{"formula": "Cr5Te8", "sg": "P-3m1", "case": "at 2 GPa", "xc": "DFT (LDA)", "net magnetic moment [μB per atom]": 1.09, "lab value": "CrTe1.6 (alloy, C2/m) at ambient pressure: saturation moment per atom = 0.9231 μB (saturation magnetization)"}